Calculated properties

formula	space group	theory	result	measured
rhombohedral As1 H1 K1 N1 O2	R-3	DFT-r2SCAN	density 3.09 g/cm³; energy above competing phases 118 meV/atom; cohesive energy 3.83 eV/atom	-
rock-salt SnTe	Fm-3m	optB86b-vdW	volume 32 Å³ per atom	volume = 31.55 Å³/atom (diffraction)